DFT results

optB88-vdW run on TaWS4 (space group P-6m2), Nb substituting for Ta, 1 in 4 finished: DOS near E_F (about ±0.4 eV) = 0.344 states/eV per atom
PBE+D3(BJ) run on KAlF4 (100) (space group I-4m2, tetragonal), 7.3-Å-thick slab finished: computed bandgap energy = 6.5 eV
SCAN run on monoclinic NaOH (010), 8.4-Å-thick slab finished: ionization energy = 4.5 eV
PBEsol run on Se (space group P3121, trigonal), neutral interstitial hydrogen (H_i), supercell of 27 atoms finished: largest displacement magnitude among host-lattice atoms = 0.388 Å
LDA run on cubic Laves phase HfZn2, neutral interstitial oxygen (O_i), supercell of 24 atoms finished: DOS near E_F (about ±0.4 eV) = 0.717 states/eV per atom
CHGNet 0.3.0 (machine-learned potential) run on Mn3Sn (space group P63/mmc), (0001) surface, 6.5 Å film finished: surface energy per unit area = 1.2 J m-2
revPBE run on matlockite-type SrFBr (100) (space group P4/nmm, tetragonal), 8.4-Å-thick slab finished: electron affinity = 1.5 eV
PBEsol run on TiS (space group P-6m2, hexagonal) finished: cell parameter a = 3.220 Å, cell parameter along the c axis = 3.185 Å, calculated density = 4.641 g/cm3, average distance from each atom to its closest neighbor = 2.448 Å, shortest interatomic distance = 2.448 Å [observed: a = 3.287, c = 3.21 Å (powder); TiS (P63/mmc): density = 4.46 g/cm³]
LDA run on Ti2Te2P (space group R-3m, rhombohedral) finished: DOS near E_F (about ±0.2 eV) = 0.454 states/eV per atom
PBEsol run on MnFeCo2 (space group P4/mmm, tetragonal) finished: DOS near E_F (about ±0.4 eV) = 0.670 states/eV per atom, spin polarisation of the electronic states near the Fermi level = 25.11 %, largest single-site spin moment (m_max) = 2.788 μB, formation energy referenced to the P4/mmm phases of MnFe3 and MnCo3 = -82.12 meV per atom
PBE run on delta-Al3Ni2 (space group P-3m1, trigonal), neutral missing aluminum atom (VAl) (6-fold site), supercell of 30 atoms finished: DOS near E_F (about ±0.4 eV) = 0.352 states/eV per atom
HSE06 run on In4B2As5P (space group P1, triclinic) (remark: doubtful: the step to a band edge, which was taken from another method's bands, may not hold here) finished: computed bandgap energy = 0.7 eV
PBEsol run on PdAu2 (space group I4/mmm), (001) surface, 6.0 Å film finished: electron work function = 5.3 eV
PET-MAD-S 1.6 (machine-learned potential) run on ordered AlP0.5Sb0.5 (space group P3m1, trigonal) finished: formation enthalpy = -0.4 eV atom⁻¹
r2SCAN run on ZnCdGeSiO6 (space group R3, rhombohedral), substitutional copper on the cadmium site (CuCd), substituted fraction x = 1/4 finished: substitutional energy = 1.8 eV
PBEsol run on α-LiAlO2, neutral missing aluminum atom (VAl), supercell of 52 atoms finished: computed largest E_g near the Fermi energy = 6.159 eV, computed occupied-unoccupied gap = 0.000 eV